Computed values

Compound; Symmetry; System; experiment; Theory; Remark; Result
Y3Sc3AuSi2 (yttrium scandium gold silicide); P-62m, hexagonal; -; -; PET-MAD-S 1.6 (machine-learned potential); -; enthalpy of formation -0.70 eV per atom
Al5NP4; Imm2, orthorhombic; -; -; DFT-HSE06; -; theoretical minimum direct band gap 1.258 eV
CdI2-type silicon disulfide; -; -1% [11-20] uniaxial strain; -; r2SCAN+D3(BJ); -; "energy difference ΔE with respect to the unstrained lattice 1.206 meV atom⁻¹; uniaxial stress (tension positive) -2.158 GPa"
Ge2AsP; I4_1md, tetragonal; -; -; mBEEF; doubtful: it includes the strain energy of another functional's geometry; enthalpy of mixing ΔH_mix from the I4mm end members GeP and GeAs 11.71 meV atom⁻¹
CuPbSb; P213; -; -; mBEEF; -; enthalpy of formation 0.09 eV per atom
L12 Pd3Sn; Pm-3m; -0.75% biaxial strain in the (111) plane; -; DFT-r2SCAN; -; lowest Γ-point phonon frequency excluding acoustic modes (imaginary reported as negative) 104.8 cm^-1
CSe; Pnma, orthorhombic; at p = 1.5 GPa; -; HSE06+D3; -; mean atomic volume 25.1 Å³/atom
Ga7P4Sb3; R3m; on the lattice of Ga7P4As3; -; DFT-HSE06; -; theoretical energy gap 0.59 eV
antimony(III) fluoride; Cmcm, orthorhombic; -; SbF3 (Ama2): volume = 16.76 Å³/atom (diffraction); PBEsol+D3(BJ); -; mean atomic volume 13.5 Å³/atom
BaSrCuO2Se; I4/mmm, tetragonal; biaxially strained by +1.5% in the (001) plane; -; PET-MAD-S 1.6 (machine-learned potential); -; "energy difference ΔE with respect to the unstrained lattice 5.380 meV atom⁻¹; ⟨σ∥⟩ (tension positive) 2.970 GPa"
La2PdGe; Amm2; -; -; r2SCAN+SOC; -; enthalpy of formation -0.91 eV per atom
Ag2CdGeS2Te2; C2, monoclinic; -; -; DFT (LDA); doubtful: the gap is so narrow that the bands may be inverted; mh* (harmonic average over directions) 0.781 m_e
GaAl3N3P; Amm2, orthorhombic; at p = 15 GPa; -; ωB97X; -; mean atomic volume 11.8 Å³/atom
hexagonal close-packed ruthenium metal; -; -3% [11-20] uniaxial strain; -; PET-OMAD-S (machine-learned potential); -; "energy difference ΔE with respect to the unstrained lattice 20.34 meV atom⁻¹; uniaxial stress (tension positive) -16.82 GPa"
InGa3Al2P6 (indium gallium aluminum phosphide); Pmm2, orthorhombic; -; -; WC; doubtful; electron effective mass m* 0.19 m_e
TaW4Nb intermetallic; P-3m1, trigonal; -; -; DFT-HSE06; -; theoretical energy gap 0.00 eV
YCu5As (yttrium copper arsenide); P4/mmm, tetragonal; -; -; DFT-HSE06; doubtful: it includes the strain energy of another functional's geometry; enthalpy of formation 0.07 eV per atom
Sr2AgSn3 intermetallic; Cm, monoclinic; -; -; rev-vdW-DF2; -; mean atomic volume 29.9 Å³/atom
OsGe (osmium germanide); P2_13, cubic; -; -; WC; -; mean atomic volume 14.6 Å³/atom
Ba2Zn4AlGaPb2; Amm2; -; -; DFT (LDA); doubtful; density of states N(E) averaged over approximately EF ± 0.2 eV 0.383 states/eV per atom
Sn2In2Te5 (tin indium telluride); P-3m1, trigonal; -; -; DFT (LDA); without LO-TO splitting; highest Γ-point phonon frequency 147 cm^-1
FePdCu2 intermetallic; P4mm, tetragonal; uniaxially strained by +2% along [100], zero transverse strain; -; EAM (force field); -; "energy difference ΔE with respect to the unstrained lattice 2.689 meV atom⁻¹; uniaxial stress (tension positive) 3.311 GPa"
Sr3SSe2; P-3m1, trigonal; +0.5% [1-100] uniaxial strain; -; DFT-PBEsol; without LO-TO splitting; highest Γ-point phonon frequency 230 cm^-1
Sc4AuCu3 intermetallic; P4/mmm, tetragonal; lattice parameters set to Sc4AuZn3 values; -; DFT-PBEsol; -; theoretical energy gap 0.00 eV